CsSnGaF$_6$ (P1), -2.4% [001] uniaxial strain / DFT (PBEsol) / lowest zone-center optical phonon frequency (negative if imaginary): 45.93 cm⁻¹
Ag$_6$InSn (P-6m2) / DFT (PBEsol) / lowest zone-center optical phonon frequency (negative if imaginary): 66.34 cm⁻¹ / phonon-limited in-plane resistivity ρ$_{ab}$ at room temperature: 8.299 micro-ohm cm / phonon-limited resistivity along the c axis at room temperature: 6.878 micro-ohm cm / electron-phonon coupling constant λ: 0.319 / mean free path l$_e$ of conduction electrons at room temperature: 14.78 nm
Ti$_3$VC$_2$As$_2$ (P3m1) / hybrid DFT (HSE06) / density of states within about 0.2 eV of the Fermi energy: 0.391 states/eV per atom
TiTa2C2 (Immm), on the lattice of HfTa2C2 / hybrid DFT (HSE06) / calculated band-gap energy: 0.00 eV
NaAgTe (P6$_3$/mmc) / DFT (r2SCAN) / formation enthalpy: -0.63 eV per atom
ZnCd2SSe2 (P3m1) / DFT (r2SCAN) / cell volume per atom: 20.7 Å^3/atom
Zr$_2$TiSe$_4$Te$_2$ (C2/m) / r2SCAN+D3(BJ) (remark: without LO-TO splitting) / ω$_{max}$(Γ): 269 cm⁻¹
ZrNb$_2$ (Fmmm) / hybrid DFT (HSE06) / density of states within about 0.4 eV of the Fermi energy: 1.061 states/eV per atom / ω$_{max}$(Γ) of the simulation cell: 219.1 cm⁻¹
BaPt$_3$P (P4mm) / DFT (r2SCAN) / cell volume per atom: 19.5 Å^3/atom
TaRu2Si (P4/mmm), on the lattice of WRu2Si / DFT (PBEsol) / ρλ figure of merit for basal-plane transport: 5.687 10⁻¹⁶ Ω m² / bulk resistivity × MFP, c direction: 12.34 10⁻¹⁶ Ω m²
CaYCuAg (F-43m) / MACE-MPA-0 (machine-learned potential) / bulk modulus K: 50 GPa
LuSF (Cmcm) / r2SCAN-L / cell volume per atom: 16.0 Å^3/atom [measured: LuSF (R-3m): volume 18.72 Å³/atom (diffraction)]
Ti2Co3Al (P4/mmm) / DFT (PBEsol) / calculated density: 6.732 g cm⁻³ / mean distance to the closest neighbouring atom: 2.508 Å / a-axis length: 2.911 Å / unit-cell parameter c: 8.720 Å / ⟨d⟩ from the Co site to its 8 NNs: 2.520 Å
In$_4$P$_2$AsSb (P3m1), under biaxial strain of -3% in the (0001) plane, other dimensions fixed / hybrid DFT (HSE06) / calculated band-gap energy: 0.00 eV
Mg$_2$Zn$_4$Se$_3$S$_2$Te (P1) / hybrid DFT (HSE06) / polycrystalline longitudinal sound velocity: 4.587 km/s / polycrystalline shear wave velocity: 2.368 km/s / Debye temperature from elastic wave velocities: 273.8 K
Ag2FeSiS4 (Fmm2) / MACE-MPA-0 (machine-learned potential) / cell volume per atom: 21.1 Å^3/atom
RhClIBr (C2) / MACE-MPA-0+D3(BJ) (machine-learned potential) / polycrystalline shear modulus in the Voigt-Reuss-Hill approximation: 14.72 GPa / E$_{Hill}$: 36.92 GPa / ω$_{max}$(Γ) of the simulation cell: 262.2 cm⁻¹ / energy of mixing ΔE$_{mix}$ (reference states: RhClI$_2$ and RhClBr$_2$, both in space group C2/m): 9.262 meV atom⁻¹ / Poisson's ratio (Hill): 0.254
O1-NiO2 (P-3m1) / DFT-LDA (remark: doubtful: it relaxed to a cell whose proportions differ from the given one's by over 8%) / cell volume per atom: 9.2 Å^3/atom
In$_5$P$_2$As$_2$Sb (R3m) / PET-MAD-S 1.6 (machine-learned potential) (remark: without LO-TO splitting) / ω$_{max}$(Γ): 322 cm⁻¹
MoRu$_2$Si (P4/mmm) / RPA@r2SCAN / formation enthalpy: -0.33 eV per atom
Pt (platinum), -0.5% equibiaxial strain in (110) / EAM (force field) / cell volume per atom: 15.0 Å^3/atom [measured: unstrained Pt (Fm-3m): volume 15.08 Å³/atom (diffraction)]
NiCu$_2$Zn (P4/mmm) / DFT-LDA / density of states within about 0.2 eV of the Fermi energy: 0.279 states/eV per atom
BaSnF6 (barium tin fluoride) (Fm-3m, #225), (001) biaxial strain, ε = +1.6% / PBEsol+D3 / E(ε) − E(0): 4.359 meV atom⁻¹ / average in-plane stress (tensile positive): 1.751 GPa
ZrSe$_2$ (zirconium diselenide) (R-3m), +1.5% equibiaxial strain in (0001) / optB88-vdW / calculated band-gap energy: 0.34 eV [measured: unstrained ZrSe2 (P-3m1): band gap 1.18 eV]